DFT results

With r2SCAN+D3(BJ), we obtain for Cu in Fm-3m (-1% uniaxial strain along [110]) a V/N of 11.1 Å^3/atom. In the lab, unstrained Cu (Fm-3m) shows a volume of 11.81 Å³/atom (diffraction).

With r2SCAN meta-GGA, we obtain for rhombohedral Cd$_{2}$HfSnO$_{6}$ in R3 (biaxially strained by -3% in the (0001) plane) a V/N of 12.2 Å^3/atom.

Calculations on cubic LiMoOsIn in F$\bar{4}$3m with DFT-LDA yield a V/N of 14.6 Å^3/atom.

With MS2, we obtain for cubic HfAuGa in F$\bar{4}$3m a V/N of 19.6 Å^3/atom.

Calculations on orthorhombic NaBiHf$_{2}$O$_{6}$ in Imm2 (uniaxial strain ε = -1% along [001]) with MACE-MPA-0 (machine-learned potential) yield a V/N of 13.4 Å^3/atom.

With DFT (PBEsol), we obtain for cubic magnesium methanide in Fm$\bar{3}$m (biaxially strained by +3% in the (001) plane) a V/N of 14.1 Å^3/atom.

With rev-vdW-DF2, we obtain for rhombohedral zirconium disulphide in R$\bar{3}$m (biaxially strained by +3% in the (0001) plane) a V/N of 24.0 Å^3/atom.

Calculations on IrPd5As in P4/mmm with r2SCAN meta-GGA yield a V/N of 15.6 Å^3/atom.

With HSE06 hybrid DFT, we obtain for orthorhombic SrMn$_{2}$P$_{2}$ in Fmmm (remark: doubtful) a V/N of 21.7 Å^3/atom.

With r2SCAN meta-GGA, we obtain for B2 NiAl in Pm-3m a V/N of 11.7 Å^3/atom. In experiments on it, the volume is 11.96 Å³/atom (diffraction).

With rVV10, we obtain for monoclinic ZrGe$_{3}$S$_{2}$Se$_{6}$ in Pm a V/N of 24.1 Å^3/atom.

With HISS, we obtain for orthorhombic ordered Mg$_{0.25}$Zn$_{0.75}$Se$_{0.75}$Te$_{0.25}$ in Pmm2 a V/N of 25.0 Å^3/atom.

With SCAN+rVV10, we obtain for skippenite (Bi2Se2Te) in R-3m (+1.5% biaxial strain in the (0001) plane) a V/N of 30.9 Å^3/atom. As measured, unstrained Bi2Se2Te (R-3m) has a volume of 29.43 Å³/atom (diffraction).

Calculations on orthorhombic HfMoGe in Pnma (biaxially strained by -1% in the (010) plane) with r2SCAN meta-GGA yield a V/N of 16.9 Å^3/atom.

Calculations on tetragonal ordered Mg$_{0.5}$Cd$_{0.5}$GeP$_{2}$ in I$\bar{4}$ with PET-OMAD-S (machine-learned potential) yield a V/N of 22.0 Å^3/atom.

Calculations on rhombohedral MgSc$_{2}$HfO$_{6}$ in R3 with DFT (PBEsol) yield a V/N of 11.5 Å^3/atom.

Calculations on Cd3HgS3Se in R3m with DFT-LDA yield a V/N of 24.9 Å^3/atom.

Calculations on tetragonal CaLa$_{2}$AlO in P4/mmm with HSE06 hybrid DFT yield a V/N of 24.6 Å^3/atom.

Calculations on rhombohedral Cd$_{4}$Zn$_{3}$Se$_{7}$ in R3m with r2SCAN meta-GGA yield a V/N of 26.1 Å^3/atom.

Calculations on Hf2In2N in R-3m (at 12 GPa) with DFT (PBEsol) yield a V/N of 16.8 Å^3/atom.

Calculations on tetragonal ordered Ti$_{0.5}$Zr$_{0.5}$VSi in I4mm with r2SCAN+SOC yield a V/N of 15.4 Å^3/atom.

Calculations on rocksalt strontium monoxide (biaxially strained by +0.8% in the (001) plane) with rigid-ion Morse (force field) yield a V/N of 17.3 Å^3/atom. Experiment gives unstrained SrO (Fm-3m) a volume of 17.18 Å³/atom (diffraction).

With optB88-vdW, we obtain for rhombohedral GeSb$_{2}$S$_{2}$Te$_{2}$ in R3m a V/N of 28.7 Å^3/atom.

With PET-OMat-S (machine-learned potential), we obtain for AgTlI2 in I4/mcm (at 2 GPa) a V/N of 32.3 Å^3/atom. Experiment gives AgTlI2 (I4/mcm) at ambient pressure a volume of 33.30 Å³/atom (diffraction).